First-principles data

- Y2Mn3CoSi4 (P-4m2): SevenNet-l3i5 (machine-learned potential) C44 68.38 GPa, ν (Hill average) 0.292, speed of sound (longitudinal, polycrystalline) 6.253 km s⁻¹, polycrystalline transverse sound velocity 3.389 km s⁻¹, Debye temperature from elastic constants 451.3 K
- Fe₂CoNi (#123): PBEsol softest optical mode frequency at q = 0 (negative if unstable) 190.4 cm-1
- TaNb₂MoAs₄ (#25): r2SCAN a 3.403 Å, b-axis lattice constant 3.419 Å, unit-cell parameter c 11.81 Å, calculated density 9.212 g/cm^3, average nearest-neighbor distance ⟨d_NN⟩ 2.600 Å
- Pb₃SnSe₃Te (#38), -1% (001) biaxial strain: CAM-B3LYP (remark: doubtful: the run may have ended in a false, metastable or unconverged electronic or spin state) computed bandgap energy 0.69 eV
- HfTa₂CrC₄ (#12): r2SCAN+rVV10 net magnetization 0.30 μB per atom
- ScB₂ (#63): RPA@r2SCAN (remark: doubtful: it includes the strain energy of another functional's geometry) formation enthalpy -0.36 eV per atom [experiment: ScB2 (P6/mmm): formation enthalpy = -307 kJ/mol (298 K, solute-solvent drop calorimetry)]
- Rb2LaBiS4 (P2/m): MGGAC electron effective mass 0.47 m₀
- CrAl₂ (#62), AFM, alternating (010) planes: PBEsol DOS near E_F (about ±0.4 eV) 0.660 states/eV per atom, largest single-site spin moment (m_max) 1.705 Bohr magnetons, total energy with respect to the ferromagnetically initialized calculation 22.81 meV per Cr atom
- LuSbO₄ (#13): PBEsol calculated density 8.101 g/cm^3, average nearest-neighbor distance ⟨d_NN⟩ 2.009 Å, a 5.057 Å, b-axis lattice constant 5.569 Å, unit-cell parameter c 5.278 Å, lattice parameter β (conventional cell) 95.84 degrees
- Ca₂Mg₂SiGe (#8): PBEsol formation enthalpy -0.53 eV per atom
- Pt₅Zn₃ (#65), uniaxially strained by -1% along [001]: MACE-MPA-0 (machine-learned potential) strain energy 0.597 meV per atom, tension-positive uniaxial stress -1.269 GPa
- Sr₄Sb₂O (#107): r2SCAN reciprocal of the direction-averaged inverse hole effective mass 0.319 m₀, arithmetic mean of the Voigt and Reuss shear moduli 28.31 GPa, Hill Young's modulus E_H 69.29 GPa, C11 93.48 GPa, C12 21.13 GPa
- Mo₂In₂C (#194), -1% (0001) biaxial strain: BEEF-vdW cell volume per atom 16.8 Å^3/atom
- GeSnSTe (#160): HSE06 computed direct band gap 0.780 eV
- Cs2BaF4 (I4/mmm): r2SCAN+D4 cell volume per atom 27.0 Å^3/atom
- Bi₃S₃O₂ (#139): LDA computed bandgap energy 0.27 eV
- Ge₇S₂SeTe₄ (#160): SevenNet-l3i5 (machine-learned potential) formation enthalpy -0.13 eV per atom
- Au5Sn4Bi (P3m1): BEEF-vdW DOS near E_F (about ±0.2 eV) 0.376 states/eV per atom
- Ta₅Cr₄ (#139), (110)-plane biaxial strain: -3%, cell clamped out of plane: r2SCAN average nearest-neighbor distance ⟨d_NN⟩ 2.548 Å, shortest Cr nearest-neighbour distance 2.502 Å, maximum distance from Cr to its first-shell neighbors 3.169 Å
- PtSSe (#156), (0001)-plane biaxial strain: +3%, cell clamped out of plane: rev-vdW-DF2 DOS near E_F (about ±0.4 eV) 0.245 states/eV per atom, strain energy 24.54 meV per atom, ⟨σ_∥⟩ (tension positive) 6.513 GPa
- In₈As₇Sb (#115): r2SCAN+D3(BJ)-ATM formation enthalpy -0.34 eV per atom
- NiAs-type TiS: PBEsol softest optical mode frequency at q = 0 (negative if unstable) 255.8 cm-1
- USi₃ (#221), (001)-plane biaxial strain: +1.5%, cell clamped out of plane: r2SCAN DOS near E_F (about ±0.2 eV) 0.711 states/eV per atom, mean magnitude of the group velocity on the Fermi surface 4.337 10⁵ m/s, strain energy 7.140 meV per atom, ⟨σ_∥⟩ (tension positive) 4.505 GPa
- SrCa₄Ag₅ (#123), +1% (001) biaxial strain: optB88-vdW DOS near E_F (about ±0.2 eV) 0.702 states/eV per atom